First-principles data

Compound & Symmetry & Case & Theory & Remark & Result & experimental value \\
\hline
Sc4InN5 & I4/m & - & DFT (PBEsol) & - & lowest zone-centre optic mode frequency (negative when imaginary) 166.0 cm⁻¹; average high-frequency dielectric constant 10.07; average linear thermal expansion coefficient at 300 K 8.338 ×10⁻⁶ K⁻¹; linear thermal expansivity normal to the c-axis at 300 K 8.284 ×10⁻⁶ K⁻¹; linear thermal expansion coefficient parallel to the c axis at 300 K 8.447 ×10⁻⁶ K⁻¹; Grüneisen constant γ at 300 K 1.828 & - \\
TeO$_{2}$ & Fdd2, #43 & - & DFT (r2SCAN) & - & lowest zone-centre optic mode frequency (negative when imaginary) 141.5 cm⁻¹; average high-frequency dielectric constant 4.397; mean long-wavelength refractive index 2.097 & TeO2 (alpha, tetragonal paratellurite, P41212): electronic permittivity = 5.38 (single crystal, along c, 300 K, FT-IR reflectance); TeO2 (phase not stated): refractive index = 2.26 (single crystal, at 630 nm, anomalous Bragg diffraction geometry) \\
ZrSc$_{2}$Pt$_{3}$Pd$_{3}$In$_{3}$ & Imm2, #44 & -2% (100) biaxial strain & DFT (PBEsol) & - & lowest zone-centre optic mode frequency (negative when imaginary) -27.37 cm⁻¹ & - \\
CsCl-type MnPd & - & -1% (110) biaxial strain & PET-OMat-S (machine-learned potential) & not the ground state & strain energy per atom 2.070 meV per atom; average in-plane stress (σ$_{xx}$ + σ$_{yy}$)/2 (tensile > 0) -2.223 GPa & - \\
Rb$_{2}$InScS$_{4}$ & P$\bar{3}$m1, #164 & - & PET-MAD-S 1.6 (machine-learned potential) & - & heat of formation -1.6 eV per atom & - \\
Mg$_{3}$Zn$_{3}$Se$_{5}$Te & P3m1, #156 & - & vdW-DF3-opt1 & - & CBM effective mass 0.13 m₀ & - \\
TiSi5C6 & R3 & - & GFN1-xTB (tight binding) & doubtful & CBM effective mass 8.65 m₀ & - \\
ordered Hg$_{0.5}$Zn$_{0.5}$S$_{0.75}$Te$_{0.25}$ & P3m1, #156 & - & hybrid DFT (HSE06) & - & average volume per atom 25 Å^3/atom & - \\
Ni$_{2}$CuMg$_{3}$ & P$\bar{3}$m1, #164 & - & DFT (PBEsol) & - & elastic stiffness constant C$_{33}$ 189.5 GPa; elastic stiffness constant C$_{44}$ 32.17 GPa; Hill-averaged Poisson ratio 0.325; v$_{L}$ (polycrystal) 5.261 km s⁻¹; polycrystalline shear wave velocity 2.678 km s⁻¹; Debye temperature (elastic) 370.0 K & - \\
NbIn2 & P4/mmm & - & HSEsol & - & computed bandgap energy 0.0 eV & - \\
AgAu$_{3}$TeSe & Cm, #8 & - & r2SCAN+rVV10 & doubtful: it includes the strain energy of another functional's geometry & heat of formation 0.0 eV per atom & - \\
SrGa$_{2}$S$_{2}$Se$_{2}$ & Cccm, #66 & - & hybrid DFT (HSE06) & - & lowest zone-centre optic mode frequency (negative when imaginary) 51.91 cm⁻¹ & - \\
Mg$_{3}$STe$_{2}$ & P$\bar{3}$m1, #164 & - & WC & - & computed direct gap E$_{g}$,dir 1.173 eV & - \\
Au$_{3}$Ag$_{2}$ & Immm, #71 & - & DFT (r2SCAN) & - & lowest zone-centre optic mode frequency (negative when imaginary) 47.83 cm⁻¹ & - \\
BaS$_{3}$ & Cmcm, #63 & - & hybrid DFT (HSE06) & - & computed bandgap energy 1.9 eV & BaS3 (P-421m): band gap = 2.51 eV (nanostructure, diffuse reflectance) \\
TiTaNi & Fmmm & - & EAM (force field) & without LO-TO splitting & ω$_{max}$(Γ) 326 cm⁻¹ & - \\